Simulation summary

MnBi (P63/mmc), (10-10) surface, 14.9 Å film by PBE → average DOS within approximately ±0.2 eV of the Fermi level 0.471 states/eV per atom, spin polarization P close to the Fermi level -11.85 %, maximum spin magnetic moment on a single atom 3.649 μ_B
ScGaN2 (Pmn21) by PBEsol → calculated band gap 2.80 eV
L10 FePd (1 1 0), film 9.4 angstroms in thickness by RPBE → magnetic moment per atom 1.70 Bohr magnetons per atom
Fe3CoPd4Ni4 (Pmm2, no. 25), manganese replacing iron (Mn_Fe) (next to 4 Co, 4 Ni and 4 Pd), 16.7% Mn substitution by PBEsol → length of lattice vector a 3.632 Å, b-axis lattice constant 3.639 Å, lattice constant c 11.10 Å, average distance from the dopant site to its 12 nearest neighbors 2.574 Å, lattice volume change on a per-atom basis 0.487 %
tetragonal SrZrO3 (I4/mcm) by MACE-MPA-0 (machine-learned potential) → cell volume per atom 14.4 Å³/atom [experiment: SrZrO3 (Pnma): volume 13.79 Å³/atom (diffraction)]
Sb2SSeTe (R3m) by r2SCAN+D3(BJ) → heat of formation -0.19 eV atom⁻¹
Li2H2SeO5 (P21, no. 4), nitrogen replacing oxygen (N_O) (site 3 of 5), 5% N substitution by PBEsol → cell spin magnetic moment 1 μ_B, maximum spin magnetic moment on a single atom 0.553 μ_B
WN (P63mc, no. 186) by r2SCAN → average DOS within approximately ±0.4 eV of the Fermi level 0.627 states/eV per atom
Cr3MnGaAl (1 1 0) (P4mm, no. 99), film 8.2 angstroms in thickness by LDA (remark: doubtful) → vacuum work function 4.90 eV
TiTaCN (R3m), (11-20) surface, 6.1 Å film by PBE → vacuum work function 3.85 eV
rutile-type SiO2 by SevenNet-l3i5+D3(BJ) (machine-learned potential) → cell volume per atom 7.9 Å³/atom [experiment: volume 7.75 Å³/atom (diffraction)]
W2MoGe2Si4 (Imm2, no. 44), neutral silicon monovacancy (V_Si) (next to 4 Ge, 1 Mo, 1 Si and 4 W), supercell size: 27 atoms, reference: pure elements by PET-OMAD-S (machine-learned potential) → defect formation enthalpy ΔH_f 1.89 eV
CoFe (Cmmm), (100) surface, 7.0 Å film by LDA (remark: doubtful: it includes the strain energy of another functional's geometry) → surface energy σ 3.22 J/m²
CoTe2 (Pnnm, no. 58), neutral carbon interstitial (C_i), Te-rich environment, 24 atoms per supercell by PET-OMat-S (machine-learned potential) → defect formation enthalpy ΔH_f 3.93 eV
Ge5Si (1 0 0) (Imm2, no. 44), slab thickness 6.0 Å, H-passivated by PBEsol → surface energy γ relative to the bulk crystal and gas-phase H2 0.333 J/m²
CuO (10-10) (P63mc, no. 186), film 5.4 angstroms in thickness by LDA → vacuum work function 6.00 eV [experiment: CuO (C2/c): work function 5.34 eV (photoemission)]